When unstrained GeTe (R3m) is measured, the density is 6.14 g/cm³. When unstrained GeTe (rhombohedral, R3m) is measured, a = 4.17, c = 10.71 Å. We ran PBEsol on alpha-germanium telluride (R3m, No. 160) (-1.6% equibiaxial strain in (10-10)) and found that its cell length c is 10.28 angstrom, its ρ is 6.447 g/cm^3, its average distance from each atom to its closest neighbor is 2.801 angstrom and its shortest center-to-vertex distance in the Te coordination polyhedron is 2.801 angstrom.

When BaCaNb2O6 (P4/mmm) (+1.5% uniaxial strain along [100]) is calculated with PBEsol, the cell length c is 8.020 angstrom, the ρ is 5.794 g/cm^3, the average distance from each atom to its closest neighbor is 2.168 angstrom, the shortest center-to-vertex distance in the Ca coordination polyhedron is 2.774 angstrom, the distance from Ca to its farthest first-shell neighbor is 2.865 angstrom and the average strain perpendicular to the loading direction is -0.368 %.

We ran PBE on Na4Cl3Br (I4/mmm) (+0.75% biaxial strain in the (100) plane) and found that its cell length c is 11.62 angstrom, its ρ is 2.370 g/cm^3, its average distance from each atom to its closest neighbor is 2.856 angstrom, its shortest center-to-vertex distance in the Cl coordination polyhedron is 2.815 angstrom, its distance from Cl to its farthest first-shell neighbor is 2.914 angstrom and its out-of-plane strain normal to (100) is -0.367 %.

When Ba2ZrTiO6 (P4mm, No. 99) (under uniaxial strain of +1% in the [100] direction) is calculated with LDA, the cell length c is 4.112 angstrom, the ρ is 6.327 g/cm^3, the average distance from each atom to its closest neighbor is 2.117 angstrom, the shortest center-to-vertex distance in the Ti coordination polyhedron is 1.803 angstrom, the distance from Ti to its farthest first-shell neighbor is 1.959 angstrom and the average strain perpendicular to the loading direction is -0.266 %.

As measured, unstrained Hf (α, hP2, P63/mmc) has a = 3.195, c = 5.051 Å (298 K). As measured, unstrained Hf (α, hexagonal, P63/mmc) has a density of 13.31 g/cm³ (293 K). We ran PBEsol on hcp hafnium (P63/mmc, No. 194) (-0.75% equibiaxial strain in (10-10)) and found that its cell length c is 4.952 angstrom, its ρ is 13.90 g/cm^3, its average distance from each atom to its closest neighbor is 3.071 angstrom, its shortest center-to-vertex distance in the Hf coordination polyhedron is 3.071 angstrom, its distance from Hf to its farthest first-shell neighbor is 3.164 angstrom and its out-of-plane strain normal to (10-10) is 0.543 %.

We ran PBEsol on MgZn3O4 (P3m1) (-1% biaxial strain in the (10-10) plane) and found that its cell length c is 20.54 angstrom, its ρ is 5.022 g/cm^3, its average distance from each atom to its closest neighbor is 1.967 angstrom, its shortest center-to-vertex distance in the O coordination polyhedron is 1.955 angstrom, its distance from O to its farthest first-shell neighbor is 1.983 angstrom and its out-of-plane strain normal to (10-10) is 1.110 %.

When VTaC2 (I41/amd) (-2% uniaxial strain along [100]) is calculated with PBEsol, the cell length c is 8.610 angstrom, the ρ is 10.79 g/cm^3, the average distance from each atom to its closest neighbor is 2.111 angstrom, the shortest center-to-vertex distance in the Ta coordination polyhedron is 2.115 angstrom, the distance from Ta to its farthest first-shell neighbor is 2.192 angstrom and the average strain perpendicular to the loading direction is 0.304 %.

We ran PBE on AuGaSe2 (P3m1, No. 156) (3 GPa) (remark: doubtful) and found that its cell length c is 6.639 angstrom.

We ran PBE on MgZn5O6 (P-4m2) (+1.5% uniaxial strain along [100]) and found that its cell length c is 13.64 angstrom, its ρ is 4.999 g/cm^3, its average distance from each atom to its closest neighbor is 2.001 angstrom, its shortest center-to-vertex distance in the Zn coordination polyhedron is 2.004 angstrom, its distance from Zn to its farthest first-shell neighbor is 2.010 angstrom and its average strain perpendicular to the loading direction is -0.525 %.

When CdMnPI (Cm) (-1% biaxial strain in the (001) plane) is calculated with PBEsol (remark: doubtful), the cell length c is 7.984 angstrom and the distance from P to its farthest first-shell neighbor is 2.649 angstrom.

We ran rev-vdW-DF2 on AlB2P3 (Cmcm, No. 63) (remark: doubtful) and found that its cell length c is 6.779 angstrom.

When unstrained CuSe (α, klockmannite, P63/mmc) is measured, the density is 6.03 g/cm³ (directly measured density). When CuSe (copper(II) selenide) (P4/nmm, No. 129) (under uniaxial strain of -2.25% in the [100] direction) is calculated with PBE+D3(BJ), the cell length c is 5.277 angstrom, the ρ is 6.621 g/cm^3, the average distance from each atom to its closest neighbor is 2.425 angstrom, the shortest center-to-vertex distance in the Se coordination polyhedron is 2.425 angstrom, the distance from Se to its farthest first-shell neighbor is 2.425 angstrom and the average strain perpendicular to the loading direction is 0.752 %.

When unstrained AgInO2 (3-layer polytype, R-3m) is measured, a = 3.276, c = 18.875 Å (powder X-ray diffraction). When delafossite silver indium oxide (-3.6% equibiaxial strain in (10-10)) is calculated with PBEsol, the cell length c is 18.14 angstrom, the ρ is 7.502 g/cm^3, the average distance from each atom to its closest neighbor is 2.039 angstrom, the shortest center-to-vertex distance in the In coordination polyhedron is 2.137 angstrom, the distance from In to its farthest first-shell neighbor is 2.188 angstrom and the out-of-plane strain normal to (10-10) is 3.672 %.

We ran PBE on W3MoFe8 (P3m1) (+1% biaxial strain in the (10-10) plane) (remark: doubtful) and found that its cell length c is 7.857 angstrom, its ρ is 12.23 g/cm^3, its average distance from each atom to its closest neighbor is 2.444 angstrom, its shortest center-to-vertex distance in the Fe coordination polyhedron is 2.272 angstrom, its distance from Fe to its farthest first-shell neighbor is 2.409 angstrom and its out-of-plane strain normal to (10-10) is -0.653 %.

Experiment gives PbTiO3 (P4mm) a = 3.904, c = 4.151 Å (tetragonal). We ran PBEsol on tetragonal PTO (P4mm, No. 99) (remark: doubtful) and found that its cell length c is 4.257 angstrom and its shortest center-to-vertex distance in the O coordination polyhedron is 1.763 angstrom.

When Hf2S3Se (P3m1) is calculated with PBE+D3(BJ) (remark: doubtful), the cell length c is 11.69 angstrom.

When SnGeO4 (P-3m1, No. 164) (+1% equibiaxial strain in (0001)) is calculated with rVV10 (remark: doubtful), the cell length c is 8.917 angstrom.

When Al3PAs2 (I-4m2, No. 119) (under uniaxial strain of +0.75% in the [100] direction) is calculated with LDA, the cell length c is 16.64 angstrom, the ρ is 3.331 g/cm^3, the average distance from each atom to its closest neighbor is 2.407 angstrom, the shortest center-to-vertex distance in the Al coordination polyhedron is 2.378 angstrom, the distance from Al to its farthest first-shell neighbor is 2.439 angstrom and the average strain perpendicular to the loading direction is -0.201 %.

We ran PBE on SrPbCl4 (R-3m, No. 166) (under uniaxial strain of +4.5% in the [11-20] direction) and found that its cell length c is 23.90 angstrom, its ρ is 4.083 g/cm^3, its average distance from each atom to its closest neighbor is 3.010 angstrom, its shortest center-to-vertex distance in the Cl coordination polyhedron is 3.007 angstrom, its distance from Cl to its farthest first-shell neighbor is 3.126 angstrom and its average strain perpendicular to the loading direction is -1.549 %.

Experimentally, unstrained BN (w-BN, P63mc) has a = 2.55, c = 4.213 Å (298 K, X-ray structural analysis). Experimentally, unstrained BN (wurtzite, P63mc) has a density of 3.48 g/cm³ (300 K). When w-boron nitride (+1% equibiaxial strain in (10-10)) is calculated with PBE, the cell length c is 4.267 angstrom, the ρ is 3.391 g/cm^3, the average distance from each atom to its closest neighbor is 1.567 angstrom, the shortest center-to-vertex distance in the N coordination polyhedron is 1.567 angstrom, the distance from N to its farthest first-shell neighbor is 1.599 angstrom and the out-of-plane strain normal to (10-10) is -0.198 %.

When unstrained TiO2 (α) is measured, the density is 4.14 g/cm³. We ran PBE on TiO2 (titanium dioxide) (P6222, No. 180) (-2% equibiaxial strain in (10-10)) and found that its cell length c is 6.198 angstrom, its ρ is 2.226 g/cm^3, its average distance from each atom to its closest neighbor is 1.814 angstrom, its shortest center-to-vertex distance in the O coordination polyhedron is 1.810 angstrom, its distance from O to its farthest first-shell neighbor is 1.820 angstrom and its out-of-plane strain normal to (10-10) is 2.549 %.

We ran PBEsol on CuO (cupric oxide) (P63/mmc, No. 194) (remark: doubtful) and found that its cell length c is 16.90 angstrom.

We ran PBEsol on CdHgZn2S4 (P3m1, No. 156) (+1% equibiaxial strain in (10-10)) and found that its cell length c is 13.22 angstrom, its ρ is 5.350 g/cm^3, its average distance from each atom to its closest neighbor is 2.381 angstrom, its shortest center-to-vertex distance in the Cd coordination polyhedron is 2.492 angstrom, its distance from Cd to its farthest first-shell neighbor is 2.520 angstrom and its out-of-plane strain normal to (10-10) is -1.034 %.

When Li4NbO4 (I4/m) (+1% uniaxial strain along [100]) is calculated with PBE, the cell length c is 3.288 angstrom, the ρ is 3.126 g/cm^3, the average distance from each atom to its closest neighbor is 1.947 angstrom, the shortest center-to-vertex distance in the O coordination polyhedron is 1.943 angstrom, the distance from O to its farthest first-shell neighbor is 2.081 angstrom and the average strain perpendicular to the loading direction is -0.322 %.